Simulation summary

gallium sesquitelluride (Ga$_2$Te$_3$) (I4$_1$md, #109) by WC => cell volume per atom 34.5 A^3/atom
Mo1 Ru2 Si2 Ta1 (Pmm2), 1 + 1 superlattice by PET-OMat-S (machine-learned potential) => incompressibility 232 GPa
ordered Y$_3$Ru$_2$Zn$_{0.5}$Cd$_{0.5}$ (P4/mmm, #123), 2/2 SL by MS1 (remark: doubtful: it includes the strain energy of another functional's geometry) => formation energy -0.36 eV per atom
Sr2MgGa7 (P-4m2) by LDA => DOS near E$_F$ (about ±0.4 eV) 0.260 states/eV per atom
MnPd$_2$Ge (Cmcm, #63) by r2SCAN => calculated electronic band gap 0.00 eV
Rh$_2$BiSbS$_2$ (P2$_1$, #4), 4/4 SL by HSE06 => cell volume per atom 18.7 A^3/atom
vanadium monoboride (VB) (Pnma, #62) by LDA => DOS near E$_F$ (about ±0.4 eV) 0.307 states/eV per atom
Mg$_2$TiGeO$_6$ (Amm2, #38), 2/2 SL by rigid-ion Morse (force field) => cell volume per atom 9.7 A^3/atom
PrTiGe (P4/nmm, #129) by PBEsol => length of lattice vector a 4.032 angstrom, c-axis length 7.769 angstrom, calculated density 6.872 g/cc, mean NN distance 2.791 angstrom, average distance from Pr to its 13 nearest neighbors 3.350 angstrom; vs measured: a = 4.117, c = 7.872 Å (diffraction)
Ir$_4$In$_3$Pb$_3$ (P2/c, #13), 2/2 SL by r2SCAN => average distance from In to its 6 nearest neighbors 2.839 angstrom, average distance from Pb to its 6 nearest neighbors 2.894 angstrom
CrHfC2 (I41/amd) by SevenNet-l3i5 (machine-learned potential) => highest Gamma-point phonon wavenumber of the calculated cell 658.0 cm⁻¹
YLuGe$_2$ (Pbcm, #57), 2/2 SL by N12 => DOS near E$_F$ (about ±0.4 eV) 0.474 states/eV per atom
Ni$_2$Pd$_2$Au (Pmmm, #47), 1/1 SL by MACE-MPA-0 (machine-learned potential) => Hill-averaged shear modulus G$_H$ 52.86 GPa, Hill Young's modulus E$_H$ 142.4 GPa, Poisson's ratio from the Hill-averaged bulk and shear moduli 0.347, aggregate compressional wave velocity V$_P$ 4.282 km s⁻¹, polycrystalline shear wave velocity 2.075 km s⁻¹, elastic-constant Debye temperature T$_D$ 286.3 K
BiSbNb$_2$O$_8$ (Cm, #8), 2/2 SL by PBEsol => median optical transition energy E$_{med}$ 5.454 eV
Ti4Fe3Ir (P4/mmm) by r2SCAN (remark: doubtful) => net spin moment 0.12 μ_B/atom
Mg2Zn2Cd2S4TeSe (Cm), 2 + 2 superlattice by HSE06 => calculated electronic band gap 1.47 eV
InAlSe$_3$ (R3m, #160) by LDA => directional harmonic mean hole mass ⟨1/m$_h$*⟩⁻¹ 0.645 m₀
fluorite-type copper dialuminide (Fm$\bar{3}$m, #225) by r2SCAN => cell volume per atom 15.7 A^3/atom; vs measured: CuAl2 (I4/mcm): volume 14.96 Å³/atom (diffraction)
RbHSO3 (P-1) by MACE-MPA-0+D3(BJ) (machine-learned potential) => formation energy -1.66 eV per atom
L10 NiFe (P4/mmm, #123) by LDA => cell volume per atom 10.3 A^3/atom; vs measured: volume 11.49 Å³/atom (diffraction)
PbSnTeSe (Pc, #7), 2/2 SL by HSE06 => average distance from Te to its 6 nearest neighbors 3.268 angstrom, average distance from Se to its 6 nearest neighbors 3.162 angstrom
PNBrCl (Cm), 1 + 1 superlattice by HSE06+D3 => electron effective mass 2.62 m₀
MgZr$_2$ (R$\bar{3}$m, #166) by HSE06 => calculated electronic band gap 0.00 eV
CaCoAuSiGe (P$\bar{4}$m2, #115), 2/2 SL by PBEsol => cell volume per atom 17.1 A^3/atom